Simulation summary

Bi$_2$OSe$_2$, neutral vacant selenium site (4-fold site) in a sheet, 20-site supercell, all Δμ = 0 relative to the elemental phases by r2SCAN (remark: doubtful: it includes the strain energy of another functional's geometry) → defect formation energy 1.13 eV
spinel ZnSc$_2$O$_4$ by PBEsol → volume 11.8 Å³/atom
GaIn$_3$Te$_2$Se$_2$(100) surface (#5), slab thickness = 8.1 Å by r2SCAN (remark: doubtful: the cells may differ in a second way, such as a distortion that only some of them made, so their differences needn't come from the stated change) → calculated smallest direct gap 1.212 eV
gallium vanadium carbide GaVC2 (P1), Sn at the Ga position (site 5 of 5), 1/10 substitution by r2SCAN (remark: doubtful: it includes the strain energy of another functional's geometry) → substitution energy 0.54 eV
Si$_8$C$_7$N (#115), large pair separation by PBEsol → calculated widest gap near the Fermi level 0.820 eV, calculated gap between filled and empty levels 0.000 eV
Mg3ZnS3O (Amm2), neutral Zn vacancy, 32-atom cell by r2SCAN → net spin moment of the cell 1.93 μB, largest spin moment on one atom 0.361 μB
FeNi (#123) by PBEsol → net moment 1.56 μB/atom; vs experimental value: Fe0.5Ni0.5 (alloy, Fm-3m): saturation moment per atom 1.69 μB (experimental value quoted from Swartzendruber et al.)
Al$_3$Cu$_2$(0001) surface (#164), slab thickness = 5.0 Å by LDA → work function 4.50 eV
CoPt2Ni (Pmmm), (110) surface, 8.7 Å film by PBE → mean distance to the nearest neighbour 2.591 Å, distance between the film's outermost nuclei 6.538 Å, shortest distance between two atoms 2.536 Å
6H-lead diiodide, freestanding sheet, 3L by LDA (VWN) → calculated smallest direct gap 2.166 eV; vs experimental value: PbI2 (R-3m): band gap 2.98 eV (film, 1 layer, scanning tunnelling spectroscopy)
Sn$_2$TiSSe$_5$ (#8) by PBE+D3(BJ) → density of states within about 0.2 eV of the Fermi level 0.284 states/eV per atom
SnGeSeTe (#31), biaxially strained by -3% in the ordered crystal's own (010) plane by rev-vdW-DF2 → lattice constant a 4.076 Å, lattice constant b 12.01 Å, lattice constant c 4.337 Å
AlN (F-43m), (110) surface, 7.7 Å film by HSE06@PBE → electron affinity 2.86 eV; vs experimental value: AlN (P63mc): electron affinity 1.9 eV
anatase-type zirconium oxide by PBEsol → lattice constant a 3.999 Å, lattice constant c 10.65 Å
PbSe (Cmcm) by optB88-vdW (remark: doubtful) → hole mass (harmonic mean over directions) 0.231 m_e; vs experimental value: PbSe (Fm-3m): hole mass 0.34 m_e (weighted average)
orthorhombic perovskite magnesium metagermanate by PBEsol → lattice constant a 5.157 Å, lattice constant b 7.257 Å, lattice constant c 4.974 Å, density 5.171 g/cm³, mean distance to the nearest neighbour 1.931 Å, shortest distance between two atoms 1.893 Å; vs experimental value: MgGeO3 (ilmenite, R-3): density 4.97 g/cm³
TaSiC$_2$(11$\bar{2}$0) surface (#160), slab thickness = 6.4 Å by rev-vdW-DF2 → electron affinity 4.30 eV
Al$_2$O$_3$ (aluminium oxide) (#148), (11$\bar{2}$0) surface plane, slab thickness = 9.6 Å by PBEsol → surface energy 1.88 J/m2; vs experimental value: Al2O3 (phase not stated): mean surface energy 0.905 J/m² (face)
Al$_2$BaTe$_4$(100) surface (#97), slab thickness = 12.7 Å by rev-vdW-DF2 (remark: doubtful: it includes the strain energy of another functional's geometry) → surface energy 0.31 J/m2
CuAl (#166), neutral vacant aluminum site, 32-atom supercell, Cu-rich conditions by PBE → defect formation energy 0.89 eV
ZnAg$_2$SiO$_4$ (#7) by r2SCAN → lattice constant a 5.469 Å, lattice constant b 5.465 Å, lattice constant c 8.777 Å, density 5.955 g/cm³, mean distance to the nearest neighbour 1.848 Å, β of the conventional cell 127.5 °; vs experimental value: a = 5.42 Å (powder X-ray diffraction, on the paper's own axes)
ordered Cr$_2$S$_{1.5}$Se$_{1.5}$ (#146), neutral vacant chromium site (site 2 of 4), 30-site supercell, all Δμ = 0 relative to the elemental phases by r2SCAN → defect formation energy 3.49 eV
SrPd2P2 (I4/mmm), (100) surface, 6.3 Å film by r2SCAN → surface energy 0.96 J/m2
InH2F (P4/mmm), Hg substituting for In, 1 in 8 by PBE → density of states within about 0.4 eV of the Fermi level 0.062 states/eV per atom